TiAlB4 [#191] was studied in GGA-PBEsol, where its volume equals 8.4 Å³/atom.

As measured, AgCuZnSnSe4 (alloy, I-4) has a band gap of 1.12 eV (film). AgCuZnSnSe4 [#5] (I-4 ordered phase) was studied in GGA-PBEsol, where its theoretical band gap equals 0.00 eV.

HfVS2Se2 [P-3m1] was studied in LDA, where its magnetic moment equals 0.08 μB/atom.

YNi2Pb [#194] was studied in PET-OMat-S (machine-learned potential), where its volume equals 18.4 Å³/atom.

Within HSE, YbPt5 [#8] is found to have a theoretical band gap of 0.00 eV.

zinc metastannate [#167] was studied in r²SCAN, where its hole mass (harmonic mean over directions) equals 2.155 m_e.

Within PET-OMAD-S (machine-learned potential), ordered CsSrP0.5As0.5 [#99] (remark: without LO-TO splitting) is found to have a highest zone-center phonon of 189 cm-1.

VRu8 [#139] was studied in PBEsol+DMFT, where its largest lasting moment of a d shell in the paramagnet equals 0.223 μB, its largest instantaneous moment of a d shell equals 1.838 μB and its mass enhancement of the quasiparticles equals 1.230.

Within HSE12s, HfTaGe [#139] is found to have a lowest optical phonon at the zone centre (negative if imaginary) of 97.78 cm⁻¹.

Within LDA, Zr3C [P6322] is found to have a theoretical band gap of 0.00 eV.

V2MoNi [#123] (under an applied pressure of 3 GPa) was studied in PET-OMat-S (machine-learned potential), where its volume equals 13.2 Å³/atom.

Cu2Te2Se [#12] was studied in WC, where its density of states within about 0.2 eV of the Fermi level equals 0.543 states/eV per atom.